crystal, symmetry, system, expt., method, remark, result
HfZrS2Se2, "P-3m1, No. 164", "ε_[1-100] = +1%, uniaxial", -, PBE+D3(BJ), -, lowest optical phonon at the zone centre (negative if imaginary) 28.32 cm⁻¹
FeB-type TiSi, Pnma, -1.5% biaxial strain in the (001) plane, -, DFT-PBE, -, "density of states within about 0.2 eV of the Fermi level 0.315 states/eV per atom; energy relative to the unstrained cell 7.287 meV/atom; mean in-plane stress, positive in tension -5.050 GPa"
CuGeO2, P4/nmm, at 2.5 GPa, -, DFT-PBE, -, change in volume -3.384 %
NbWS3Se, "P3m1, No. 156", -, -, GFN1-xTB (tight binding), doubtful: it relaxed to a cell whose proportions differ from the given one's by over 8%, density of states within about 0.2 eV of the Fermi level 0.771 states/eV per atom; elastic constant C11 152.2 GPa; elastic constant C12 34.19 GPa; elastic constant C13 14.17 GPa; elastic constant C33 107.3 GPa; elastic constant C44 -0.42 GPa
LaYLu2O6, "Pm, No. 6", "ε_[100] = -2%, uniaxial", -, revPBE, -, calculated smallest direct gap 3.589 eV
Sn3Si2, Cm, -, -, DFT (r2SCAN), doubtful, electron effective mass 0.14 electron masses
CoPd, R-3m, -, "CoPd (phase not stated): ordered moment = 1.97 μB (for Co, neutron diffraction)", DFT-PBEsol, -, density of states within about 0.2 eV of the Fermi level 1.097 states/eV per atom; mean Fermi velocity 3.546 10⁵ m/s; spin polarisation near the Fermi level -74.00 %; largest spin moment on one atom 1.882 μB
Ba4ZrSnO8, "C2/m, No. 12", -, -, DFT-PBEsol, doubtful: it includes the strain energy of another functional's geometry, formation energy -2.81 eV per atom
Mg2ClBr3, -, sheet, -, hybrid DFT (HSE06), -, ionization energy 8.18 eV
TiTaC2, "Pmmn, No. 59", "ε_[100] = +0.8%, uniaxial", -, DFT (r2SCAN), -, longest distance from Ta to its first shell of neighbours 2.235 Å; mean transverse strain -0.155 %
LaFeO3, R-3c, at 12 GPa, "LaFeO3 (orthorhombic perovskite, Pnma) at ambient pressure: saturation moment per atom = 0.0088 μB (single crystal, in a saturating field, weak ferromagnetic moment of canted antiferromagnet, bulk)", WC, -, magnetic moment 0.51 μB per atom
GaP, "P-6m2, No. 187", -, -, DFT (LDA), doubtful: it includes the strain energy of another functional's geometry, energy relative to the zinc blende structure 491.6 meV/atom
In2SeS, -, "nanosheet, biaxial strain ε_∥ = -1.2%", -, DFT-PBEsol, -, lowest optical phonon at the zone centre (negative if imaginary) 39.50 cm⁻¹
AuHO2, -, nanosheet, -, PBEsol+D4, -, lowest optical phonon at the zone centre (negative if imaginary) 223.0 cm⁻¹
HfZrTi4N6, "C2/m, No. 12", -, -, DFT-PBEsol, -, formation energy -1.92 eV per atom
Ba2ZnMoO6, "Fm-3m, No. 225", at 4.5 gigapascals, -, DFT-PBE, -, volume 13.3 Å³ per atom
MnO2, "Fd-3m, No. 227", -, "MnO2 (rutile, P42/mnm): ordered moment = 2.34 μB (for Mn, neutron scattering)", DFT-PBE, -, largest spin moment on one atom 2.847 μB
Nb5C6, "P6_3/mcm, No. 193", -, -, SevenNet-l3i5 (machine-learned potential), -, shear modulus (Hill average) 108.0 GPa; Young's modulus (Hill average) 278.9 GPa; elastic constant C11 357.0 GPa; elastic constant C12 146.4 GPa; elastic constant C13 154.6 GPa; elastic constant C33 373.3 GPa
3C-SiC, -, under biaxial strain of +1% in the (111) plane, unstrained SiC (F-43m): volume = 10.35 Å³/atom (diffraction), DFT-PBEsol, -, volume 10.5 Å³ per atom
Cu3S2Se, "P-6m2, No. 187", "ε_[0001] = -2.4%, uniaxial", -, DFT (LDA), -, "density of states within about 0.4 eV of the Fermi level 0.320 states/eV per atom; energy relative to the unstrained cell 5.176 meV/atom; uniaxial stress, positive in tension -4.057 GPa"
YAu2, "I4/mmm, No. 139", in the unit cell of ScAu2, -, DFT (r2SCAN), -, lowest optical phonon at the zone centre (negative if imaginary) 110.1 cm⁻¹
Ti3HfCN3, "R3m, No. 160", -, -, GFN1-xTB (tight binding), -, shear modulus (Hill average) 110.5 GPa; Young's modulus (Hill average) 282.7 GPa; elastic constant C11 366.8 GPa; elastic constant C12 148.9 GPa; elastic constant C13 133.4 GPa; elastic constant C33 360.0 GPa
Cu6AsPO8, "P23, No. 195", -, -, DFT (r2SCAN), -, density 5.754 g/cm³; mean distance to the nearest neighbour 1.816 Å; lattice constant a 5.620 Å; mean distance from the Cu site to its 4 nearest neighbours 2.142 Å
GeSiCSn, "P3m1, No. 156", -, -, DFT-PBEsol, -, volume 17.4 Å³ per atom
Y3Sc4N7, "R-3m, No. 166", "29% unlike-species pairs, R-3m ordering", -, PET-MAD-S 1.6 (machine-learned potential), -, formation energy -2.07 eV per atom
GeSi9, "Cm, No. 8", -, -, DFT-PBEsol, -, volume 20.4 Å³ per atom
Pb2SrCl6, "I4/mmm, No. 139", -, -, DFT (r2SCAN), -, volume 32.8 Å³ per atom
HfMnSi2, "Pmn2_1, No. 31", -, -, DFT-PBEsol, -, formation energy -0.59 eV per atom
In3AlGaN2As3, "Cm, No. 8", -, -, DFT (r2SCAN), doubtful: it includes the strain energy of another functional's geometry, formation energy -0.29 eV per atom
CaMoO3, "Pm-3m, No. 221", at 20 gigapascals, CaMoO3 (Pnma) at ambient pressure: volume = 11.84 Å³/atom (diffraction), DFT (r2SCAN), -, volume 11.2 Å³ per atom
CoAuAl, "P3m1, No. 156", -, -, EAM (force field), doubtful: it relaxed to a cell whose proportions differ from the given one's by over 8%; without LO-TO splitting, highest zone-center phonon 266 cm⁻¹
Pt2Al3, "P-3m1, No. 164", -, -, CHGNet 0.3.0 (machine-learned potential), -, volume 16.3 Å³ per atom